crystal  symmetry  system  lab value  functional  remark  result
VMoC  R3m  -  -  SevenNet-l3i5 (machine-learned potential)  -  shear modulus (Hill average) 63.09 GPa; Young's modulus (Hill average) 173.0 GPa; elastic constant C11 334.7 GPa; elastic constant C12 180.7 GPa; elastic constant C13 180.4 GPa; elastic constant C33 271.9 GPa
IrPdSi<sub>2</sub>  P4/mmm, No. 123  -  -  PBEsol  -  formation energy -0.34 eV per atom
Sc2InYN4  R-3m  -  -  RPBE  doubtful: it includes the strain energy of another functional's geometry  formation energy -1.08 eV per atom
CdCl2  R-3m  +2.4% uniaxial strain along [11-20], other dimensions held  -  PBE+D3(BJ)  -  lowest optical phonon at the zone centre (negative if imaginary) 122.2 cm⁻¹
MoRuTaW  F-43m, No. 216  -  -  AM05  -  density of states within about 0.2 eV of the Fermi level 0.756 states/eV per atom; mean Fermi velocity 4.019 10⁵ m/s
CTaW  R3m, No. 160  -  -  SevenNet-l3i5 (machine-learned potential)  -  lowest optical phonon at the zone centre (negative if imaginary) 106.0 cm⁻¹
zinc-blende indium(III) phosphide  F-43m, No. 216  under uniaxial strain of -0.75% in the [001] direction  unstrained InP (F-43m): volume 25.41 Å³/atom (diffraction)  PET-OMat-S (machine-learned potential)  -  volume 26.4 Å³ per atom
hcp zinc  -  biaxially strained by +4.5% in the (11-20) plane, cell otherwise fixed  unstrained Zn (hcp, P63/mmc): resistivity 5.916 μΩ cm (polycrystal, 293 K)  PBEsol  -  phonon-limited resistivity at 300 K 13.5 μΩ cm
FeSc<sub>2</sub>  I4/mcm, No. 140  -  -  PBEsol  -  volume 17.8 Å³ per atom
rhombohedral germanium monoselenide  -  -  -  PBEsol  -  shear modulus (Hill average) 34.93 GPa; Young's modulus (Hill average) 84.73 GPa; elastic constant C11 118.1 GPa; elastic constant C12 24.96 GPa; elastic constant C13 30.35 GPa
LiS<sub>2</sub>Y  R-3m, No. 166  -  -  PET-OMAD-S (machine-learned potential)  -  elastic constant C44 23.02 GPa; Poisson's ratio (Hill average) 0.247; longitudinal speed of sound in a polycrystal 5.229 km/s; transverse speed of sound in a polycrystal 3.032 km/s; elastic Debye temperature 371.6 K
beta′-AuZn  -  under uniaxial strain of +1% in the [111] direction  -  PBEsol  -  lowest optical phonon at the zone centre (negative if imaginary) 134.5 cm⁻¹
AgW<sub>3</sub>  Pm-3m, No. 221  -  -  PET-OMat-S (machine-learned potential)  -  formation energy 0.53 eV per atom
hcp hafnium  -  -  volume 22.38 Å³/atom (diffraction)  PBE  -  volume 22.6 Å³ per atom
fcc platinum  -  -  plasma energy 5.15 eV (fcc, optical)  PBE  -  density of states within about 0.2 eV of the Fermi level 1.779 states/eV per atom; mean Fermi velocity 4.311 10⁵ m/s; Drude plasma energy (mean over directions) 8.798 eV; resistivity times mean free path, ρλ (mean over directions) 3.514 10⁻¹⁶ Ω m²
GaAl3As4  I-42m  -  -  PET-OMat-S (machine-learned potential)  -  mean lattice thermal conductivity at 300 K 35.87 W/(m K); lattice thermal conductivity across the c axis at 300 K 36.60 W/(m K); lattice thermal conductivity along the c axis at 300 K 34.39 W/(m K); mean lattice thermal conductivity at 300 K with a single isotope of each element 36.26 W/(m K)